DFT results

We ran GGA-PBEsol on RbSn2As3O12 [No. 148] and found that its effective mass of electrons is 0.42 m_e.
We ran MACE-MPA-0 (machine-learned potential) on ordered Sn0.5Ge0.5Pb2 [No. 156] (external pressure of 1.5 GPa) and found that its atomic volume is 36.0 Å³/atom.
When KSrCO3F [No. 187] is calculated with revPBE+D3(BJ), the calculated direct band gap is 4.416 eV. In the lab, KSrCO3F (P-6m2) shows an optical gap of 6.36 eV (single crystal, UV transmission cut-off wavelength).
When Mg2AsI [R3m] (+3% biaxial strain in the (0001) plane) is calculated with GGA-PBEsol, the total energy per atom referenced to zero strain is 13.03 meV/atom and the average in-plane stress (tensile positive) is 2.127 GPa.
When FeNi5 [No. 164] is calculated with PET-OMat-S (machine-learned potential) (remark: without LO-TO splitting), the ω_max(Γ) is 300 1/cm.
We ran PBE+U on LiNiSn2O6 [No. 15] and found that its max. atomic spin moment ms is 1.520 Bohr magnetons.
We ran rSCAN on RhCo [No. 166] and found that its DOS within ~0.4 eV of EF is 1.057 states/eV per atom, its spin polarization around the Fermi energy is -55.13 % and its max. atomic spin moment ms is 2.180 Bohr magnetons.
When TaW3Ag [Cm] is calculated with LDA (VWN), the DOS within ~0.2 eV of EF is 0.642 states/eV per atom.
We ran GGA-PBE on ordered Ta0.5Nb0.5N [No. 187] (biaxial ε∥ = -1.2%, (0001) plane) and found that its atomic volume is 10.8 Å³/atom.
We ran PBE+D3(BJ) on HgF2 [Fm-3m] (at 2.5 GPa) and found that its effective mass of electrons is 0.28 m_e.
We ran SevenNet-l3i5 (machine-learned potential) on MgZnAl4O8 [No. 216] (remark: without LO-TO splitting) and found that its ω_max(Γ) is 739 1/cm.
We ran HSE06 hybrid DFT on a 2D slab of SnGeBi4Te8 (ε = +2% along the shortest lattice translation, zero transverse strain) and found that its calculated band gap is 0.92 eV.
We ran GGA-PBEsol on D03 Fe3Ga and found that its formation energy is -0.13 eV/atom.
When a 2D slab of MgPbO2 is calculated with GGA-PBE (remark: without LO-TO splitting), the ω_max(Γ) is 552 1/cm.
We ran PET-OMAD-S (machine-learned potential) on Sc4Se3Te3 [C2] and found that its atomic volume is 25.3 Å³/atom.
We ran B3LYP on Sc2AlGaN4 [No. 8] and found that its calculated direct band gap is 3.106 eV.